compound; space group; system; lab value; method; remark; result
orthorhombic MgCu₂SiSe₄; Pmn2₁; ε_[010] = +2.4%, uniaxial; -; PBEsol; doubtful; "mean electronic relative permittivity 8.441; long-wavelength refractive index (mean over directions) 2.905"
BaYSe2F; P4/mmm; -2% biaxial strain in the (001) plane; -; LDA; -; "mean electronic relative permittivity 5.936; long-wavelength refractive index (mean over directions) 2.436; birefringence (extraordinary less ordinary index) -0.412"
tetragonal BeAg₂I₄; I4̄2m; -; -; LDA; -; "mean electronic relative permittivity 4.665; long-wavelength refractive index (mean over directions) 2.160; birefringence (extraordinary less ordinary index) 0.005"
orthorhombic RbNaLiH₃; Imm2; -; -; PBEsol; -; "mean electronic relative permittivity 3.269; long-wavelength refractive index (mean over directions) 1.808"
tetragonal NaAlSe₂; I4̄2d; -; -; PBEsol; -; "mean electronic relative permittivity 4.868; long-wavelength refractive index (mean over directions) 2.206; birefringence (extraordinary less ordinary index) -0.004"
tetragonal RbNaCdTe₂; I4̄m2; -; -; r2SCAN; -; "mean electronic relative permittivity 5.335; long-wavelength refractive index (mean over directions) 2.310"
BeZnTeSe; P1; -; -; PBEsol; doubtful: it relaxed to a cell whose proportions differ from the given one's by over 8%; "mean electronic relative permittivity 7.597; long-wavelength refractive index (mean over directions) 2.756"
monoclinic Rb₂ZrClI₃Br₂; Cm; -; -; PBEsol; -; "mean electronic relative permittivity 3.959; long-wavelength refractive index (mean over directions) 1.990"
orthorhombic PbZn₃Se₂Te₂; Amm2; -; -; PBEsol; doubtful; "mean electronic relative permittivity 10.81; long-wavelength refractive index (mean over directions) 3.288"
rhombohedral CsK₂Cu₃As₂; R3̄m; at a pressure of 8 GPa; -; r2SCAN; doubtful; "mean electronic relative permittivity 9.018; long-wavelength refractive index (mean over directions) 3.003"
cubic BeZn₃S₄; P4̄3m; -; -; N12; -; "mean electronic relative permittivity 5.339; long-wavelength refractive index (mean over directions) 2.311; birefringence (extraordinary less ordinary index) 0.000"
monoclinic AgHgPO₄; Pc; -; -; PBEsol; doubtful; "mean electronic relative permittivity 4.024; long-wavelength refractive index (mean over directions) 2.006"
chalcopyrite-type CuPN₂; -; ε_[001] = -3.6%, uniaxial; -; r2SCAN+D4; -; "mean electronic relative permittivity 6.015; long-wavelength refractive index (mean over directions) 2.453; birefringence (extraordinary less ordinary index) -0.054"
zinc-blende SrO; -; -; "SrO (Fm-3m): electronic permittivity 3.5; SrO (rock-salt, Fm-3m): refractive index 1.87 (at 589 nm)"; r2SCAN+D4; -; "mean electronic relative permittivity 3.154; long-wavelength refractive index (mean over directions) 1.776; birefringence (extraordinary less ordinary index) 0.000"
hexagonal CaSiTeO₆; P6̄c2; ε_[0001] = +1.5%, uniaxial; -; HLE16; -; "mean electronic relative permittivity 3.025; long-wavelength refractive index (mean over directions) 1.739; birefringence (extraordinary less ordinary index) -0.182"
triclinic Ir₄BiSb₃P₄; P1; -; -; PBEsol; doubtful; "mean electronic relative permittivity 21.46; long-wavelength refractive index (mean over directions) 4.633"